{"formula": "K3SmGa3B12S12I", "sg": "P6_322", "xc": "r2SCAN+D4", "formation energy [eV/atom]": -0.93}
{"formula": "AsSeI", "sg": "P21/c", "xc": "revPBE+D3", "formation energy [eV/atom]": -0.16}
{"formula": "Y5Sn3", "sg": "P6_3/mcm", "measured": "formation enthalpy -582.4 kJ/mol (calorimetry)", "xc": "r2SCAN+D3", "formation energy [eV/atom]": -0.90}
{"formula": "monoclinic strontium chromate(VI)", "measured": "formation enthalpy -1435 kJ/mol (monoclinic)", "xc": "BEEF-vdW", "formation energy [eV/atom]": -2.47}